Task: estimate the DFT-PBEsol result for Zn2PN3 (space group Cmc21) (remark: without LO-TO splitting).
Answer: ω_max(Γ) 972 cm-1

Task: estimate the DFT-r2SCAN result for HfPtPdZn (space group I-4m2) (remark: without LO-TO splitting).
Answer: ω_max(Γ) 185 cm-1

Task: estimate the DFT-PBEsol result for Sc4P3Se (space group Pm-3m, No. 221) (remark: without LO-TO splitting).
Answer: ω_max(Γ) 321 cm-1

Task: estimate the DFT-PBEsol result for Zr4WCr (space group P4/mmm) (on the lattice of Ta4WCr) (remark: without LO-TO splitting).
Answer: ω_max(Γ) 246 cm-1

Task: estimate the DFT-PBEsol result for CdZn3Ge2O8 (space group R-3m) (remark: without LO-TO splitting).
Answer: ω_max(Γ) 718 cm-1

Q: What does DFT-r2SCAN give for α-cadmium diphosphide (biaxially strained by -1.2% in the (001) plane) (remark: without LO-TO splitting)?
A: The ω_max(Γ) is 468 cm-1.
Experimentally, unstrained CdP2 (P43212) has a highest zone-centre phonon of 465.7 cm⁻¹ (single crystal, infrared reflectance).

Task: estimate the DFT-r2SCAN result for Al2ScB2N5 (space group Imm2, No. 44) (at the lattice parameters of GaAl2B2N5) (remark: without LO-TO splitting).
Answer: ω_max(Γ) 993 cm-1

Q: What does DFT-r2SCAN give for rubidium hydrosulfide (space group Cmcm, No. 63) (biaxially strained by -1% in the (001) plane) (remark: without LO-TO splitting)?
A: The ω_max(Γ) is 2634 cm-1.

Q: What does DFT-PBEsol give for chalcopyrite CdSiSb2 (remark: without LO-TO splitting)?
A: The ω_max(Γ) is 330 cm-1.

Task: estimate the optB88-vdW result for HfZr2S6 (space group R-3) (remark: without LO-TO splitting).
Answer: ω_max(Γ) 323 cm-1

Q: What does DFT-r2SCAN give for Ga2Cr2YC (space group P4/mmm, No. 123) (remark: without LO-TO splitting)?
A: The ω_max(Γ) is 600 cm-1.

Task: estimate the DFT-PBEsol result for Zn2Zr3O8 (space group C2/m) (remark: without LO-TO splitting).
Answer: ω_max(Γ) 657 cm-1

Task: estimate the DFT-r2SCAN result for AlGa2P3 (space group I-4m2, No. 119) (biaxially strained by -0.75% in the (001) plane) (remark: without LO-TO splitting).
Answer: ω_max(Γ) 460 cm-1

Q: What does rVV10 give for Zr2SiAsTe2 (space group P-4m2) (+0.75% biaxial strain in the (001) plane) (remark: without LO-TO splitting)?
A: The ω_max(Γ) is 316 cm-1.

Q: What does rev-vdW-DF2 give for L11 CuPt (space group R-3m, No. 166) (3 GPa) (remark: without LO-TO splitting)?
A: The ω_max(Γ) is 238 cm-1.

Task: estimate the HISS+SOC result for AlZn2Ti (space group P4/mmm, No. 123) (remark: without LO-TO splitting).
Answer: ω_max(Γ) 358 cm-1